formula  symmetry  theory  result  observed
Tl2PbI2Cl2  I4/mmm, tetragonal  r²SCAN+rVV10  calculated lowest direct bandgap 2.65 eV; calculated E_g (with SOC) 1.71 eV  -
Fr2Ga2Sb2O7  P-3m1, trigonal  hybrid DFT (HSE06)  calculated lowest direct bandgap 4.77 eV; calculated E_g (with SOC) 4.70 eV; calculated lowest direct energy gap with spin–orbit effects 4.75 eV  -
actinium rhodium hydride (AcRhH6)  R-3m, rhombohedral  hybrid DFT (HSE06)  calculated lowest direct bandgap 3.39 eV; calculated E_g (with SOC) 3.11 eV; calculated lowest direct energy gap with spin–orbit effects 3.34 eV  -
C4H9NO  P21/c, monoclinic  r²SCAN+rVV10  calculated lowest direct bandgap 5.40 eV  -
plutonium trichloride  R-3, rhombohedral  hybrid DFT (HSE06)  calculated lowest direct bandgap 3.46 eV  -
Ba2Bi2O2Te3  C2/m  hybrid DFT (HSE06)  calculated lowest direct bandgap 1.75 eV; calculated E_g (with SOC) 0.99 eV; calculated lowest direct energy gap with spin–orbit effects 0.99 eV  -
CsPuSnF6  P1  hybrid DFT (HSE06)  calculated lowest direct bandgap 3.74 eV  -
FrClF3  I4/mmm  hybrid DFT (HSE06)  calculated lowest direct bandgap 4.66 eV; calculated E_g (with SOC) 4.63 eV; calculated lowest direct energy gap with spin–orbit effects 4.64 eV  -
sodium lead technetium fluoride (Na2PbTcF8)  P2/m, monoclinic  hybrid DFT (HSE06)  calculated lowest direct bandgap 3.85 eV  -
Rb2Sr2WO6  C2/m  hybrid DFT (HSE06)  calculated lowest direct bandgap 4.73 eV; calculated E_g (with SOC) 4.65 eV; calculated lowest direct energy gap with spin–orbit effects 4.70 eV  -
Na6Zn(SO4)4·2H2O  P-1, triclinic  hybrid DFT (HSE06)  calculated lowest direct bandgap 7.07 eV; calculated E_g (with SOC) 7.05 eV  -
PtSnS4  P2/m  hybrid DFT (HSE06)  calculated lowest direct bandgap 2.20 eV; calculated E_g (with SOC) 1.83 eV; calculated lowest direct energy gap with spin–orbit effects 2.23 eV  -
iridium(III) sulfide  R-3c, rhombohedral  hybrid DFT (HSE06)  calculated lowest direct bandgap 2.18 eV; calculated E_g (with SOC) 1.91 eV; calculated lowest direct energy gap with spin–orbit effects 2.11 eV  -
calcium fluoride  P42/mnm, tetragonal  hybrid DFT (HSE06)  calculated lowest direct bandgap 8.98 eV; calculated E_g (with SOC) 8.98 eV  CaF2 (Fm-3m): smallest direct gap = 12.1 eV (far-UV reflectance), band gap = 12.0 eV
Ra2PuN3  Cmcm  hybrid DFT (HSE06)  calculated lowest direct bandgap 0.89 eV  -
La5AlSi2O13  Pm, monoclinic  hybrid DFT (HSE06)  calculated lowest direct bandgap 6.15 eV; calculated E_g (with SOC) 6.11 eV  -
sodium thallium radium oxide (NaTlRaO3)  C2/c, monoclinic  hybrid DFT (HSE06)  calculated lowest direct bandgap 2.24 eV; calculated E_g (with SOC) 2.23 eV; calculated lowest direct energy gap with spin–orbit effects 2.23 eV  -
magnesium cadmium sulfide (MgCd3S4)  P-43m, cubic  GW (G₀W₀@r²SCAN)  calculated lowest direct bandgap 3.11 eV; quasiparticle residue at the top of the valence band 0.77; quasiparticle weight at the conduction band minimum 0.81; calculated E_g (with SOC) 3.10 eV; calculated lowest direct energy gap with spin–orbit effects 3.10 eV  -
strontium molybdenum oxide (Sr2MoO5)  C2/m, monoclinic  hybrid DFT (HSE06)  calculated lowest direct bandgap 3.71 eV; calculated E_g (with SOC) 3.71 eV  -
C17H16O2S  P-1, triclinic  hybrid DFT (HSE06)  calculated lowest direct bandgap 3.88 eV; calculated E_g (with SOC) 3.87 eV  -
Sn2BrCl3  C2/m, monoclinic  hybrid DFT (HSE06)  calculated lowest direct bandgap 3.35 eV; calculated E_g (with SOC) 3.23 eV; calculated lowest direct energy gap with spin–orbit effects 3.30 eV  -
Sr3MgSiN4  Pnna  hybrid DFT (HSE06)  calculated lowest direct bandgap 2.57 eV; calculated E_g (with SOC) 2.54 eV  -
thallium strontium plutonium chloride (Tl2SrPuCl8)  P2/m, monoclinic  hybrid DFT (HSE06)  calculated lowest direct bandgap 1.00 eV  -
alluaudite-type NaFe3(PO4)3  -  hybrid DFT (HSE06)  calculated lowest direct bandgap 1.23 eV  -
sodium lithium osmium oxide (Na2Li2OsO6)  P-31m, trigonal  hybrid DFT (HSE06)  calculated lowest direct bandgap 2.61 eV; calculated E_g (with SOC) 2.39 eV; calculated lowest direct energy gap with spin–orbit effects 2.52 eV  -
potassium magnesium plutonium chloride (K3Mg2PuCl9)  C2/m, monoclinic  hybrid DFT (HSE06)  calculated lowest direct bandgap 1.24 eV  -
iron vanadate  Cmcm, orthorhombic  GW (G₀W₀@r²SCAN)  calculated lowest direct bandgap 3.02 eV; calculated E_g (with SOC) 2.98 eV; quasiparticle residue at the top of the valence band 0.70; quasiparticle weight at the conduction band minimum 0.64  FeVO4 (phase I, P-1): band gap = 2.1 eV
Tl3Zn2Cl2F5  I4/mmm  hybrid DFT (HSE06)  calculated lowest direct bandgap 4.03 eV; calculated E_g (with SOC) 3.54 eV; calculated lowest direct energy gap with spin–orbit effects 3.83 eV  -
CaCd3(CO3)4  R32, rhombohedral  hybrid DFT (HSE06)  calculated lowest direct bandgap 5.71 eV; calculated E_g (with SOC) 5.06 eV  -
YbPdO3  Cmcm  hybrid DFT (HSE06)  calculated lowest direct bandgap 0.96 eV  -
lithium calcium tantalum oxide (Li3Ca2TaO6)  C2/m, monoclinic  DFT (r2SCAN)  calculated lowest direct bandgap 5.13 eV; calculated E_g (with SOC) 4.92 eV  -
cesium telluride (CsTe4)  P21/c, monoclinic  hybrid DFT (HSE06)  calculated lowest direct bandgap 0.90 eV; calculated E_g (with SOC) 0.77 eV; calculated lowest direct energy gap with spin–orbit effects 0.77 eV  -